Computed values

PBEsol run on VNb (space group #25) finished: incompressibility = 184 GPa; vs experiment: VNb (alloy, Im-3m): bulk modulus = 153.8 GPa (from elastic constants measured by in-situ neutron diffraction)
PBEsol run on zinc-blende SrO (space group F-43m) (remark: doubtful) finished: incompressibility = 66 GPa; vs experiment: SrO (Fm-3m): bulk modulus = 91.2 GPa
HSE12 run on SrCuZnGe₂ (space group #119) finished: incompressibility = 69 GPa
MACE-MPA-0 (machine-learned potential) run on Nb₂Ni₂Zn₃ (space group #12) finished: incompressibility = 139 GPa
PET-OMAD-S (machine-learned potential) run on MgZnSnAl₂ (space group #107) finished: incompressibility = 55 GPa
r²SCAN run on LiYbMn₂P₂ (space group #164) (remark: not the ground state; doubtful) finished: incompressibility = 122 GPa
MACE-MPA-0 (machine-learned potential) run on YCo₂B₂ (space group #70) finished: incompressibility = 162 GPa
rVV10 run on C14H10Bi4 (space group P-1) (remark: doubtful: the k-mesh, or the interpolation on it, may be too coarse) finished: incompressibility = 19 GPa
SevenNet-0 (machine-learned potential) run on NbW₂CoAl₂ (space group #51) (remark: doubtful: it relaxed to a cell whose proportions differ from the given one's by over 8%) finished: incompressibility = 208 GPa
rigid-ion Morse (force field) run on rutile germania finished: incompressibility = 282 GPa; vs experiment: bulk modulus = 259 GPa (tetragonal)
PET-MAD-S 1.6 (machine-learned potential) run on Y₂As (space group #129) finished: incompressibility = 64 GPa
PET-MAD-S 1.6 (machine-learned potential) run on Cs₂SnCl₂At₂ (space group #139) finished: incompressibility = 14 GPa